{"compound": "tetragonal ZnPt₄Ag₃", "space_group": "I4/mmm", "system": "at the lattice parameters of Mg₃Pt₄Zn", "method": "r²SCAN", "remark": "without LO-TO splitting", "maximum zone-center phonon frequency (no LO-TO splitting) [cm⁻¹]": 223}
{"compound": "tetragonal MgRbH₂F", "space_group": "P4/mmm", "system": "uniaxial [110] strain of +1.5%", "method": "GGA-PBEsol", "remark": "without LO-TO splitting", "maximum zone-center phonon frequency (no LO-TO splitting) [cm⁻¹]": 1068}
{"compound": "rhombohedral perovskite AlLaO₃", "method": "r²SCAN", "remark": "without LO-TO splitting", "maximum zone-center phonon frequency (no LO-TO splitting) [cm⁻¹]": 768}
{"compound": "trigonal PbCdSSe", "space_group": "P3m1", "method": "GGA-PBEsol", "remark": "without LO-TO splitting", "maximum zone-center phonon frequency (no LO-TO splitting) [cm⁻¹]": 280}
{"compound": "orthorhombic ZnHg₃S₂Te₂", "space_group": "Pmm2", "system": "at the lattice parameters of Cd₃ZnS₂Te₂", "method": "GGA-PBEsol", "remark": "without LO-TO splitting", "maximum zone-center phonon frequency (no LO-TO splitting) [cm⁻¹]": 256}
{"compound": "monoclinic Ag₃Fr₂I₂Br₃", "space_group": "C2/m", "method": "HSE06", "remark": "without LO-TO splitting", "maximum zone-center phonon frequency (no LO-TO splitting) [cm⁻¹]": 140}
{"compound": "MgNi3S4", "space_group": "P-43m", "system": "on the lattice of MnNi3S4", "method": "GGA-PBEsol", "remark": "without LO-TO splitting", "maximum zone-center phonon frequency (no LO-TO splitting) [cm⁻¹]": 460}
{"compound": "SO2", "space_group": "P1", "experiment": "SO2 (Aea2): highest zone-centre phonon 1322 cm⁻¹ (infrared absorption)", "method": "r2SCAN+D3(BJ)", "remark": "without LO-TO splitting", "maximum zone-center phonon frequency (no LO-TO splitting) [cm⁻¹]": 1316}
{"compound": "rhombohedral Zn₂Hg₂CdSe₅", "space_group": "R3m", "system": "+3.6% equibiaxial strain in (0001)", "method": "r²SCAN", "remark": "without LO-TO splitting", "maximum zone-center phonon frequency (no LO-TO splitting) [cm⁻¹]": 218}
{"compound": "tetragonal NiFeHfSi₂", "space_group": "I4̄m2", "system": "uniaxial [001] strain of -0.8%", "method": "GGA-PBEsol", "remark": "without LO-TO splitting", "maximum zone-center phonon frequency (no LO-TO splitting) [cm⁻¹]": 535}
{"compound": "Ti3RePd2", "space_group": "P4/mmm", "system": "on the lattice of Ti3ReNi2", "method": "PET-OMat-S (machine-learned potential)", "remark": "without LO-TO splitting", "maximum zone-center phonon frequency (no LO-TO splitting) [cm⁻¹]": 347}
{"compound": "tetragonal Ga₂CdTi", "space_group": "P4/mmm", "method": "HSE06", "remark": "without LO-TO splitting", "maximum zone-center phonon frequency (no LO-TO splitting) [cm⁻¹]": 242}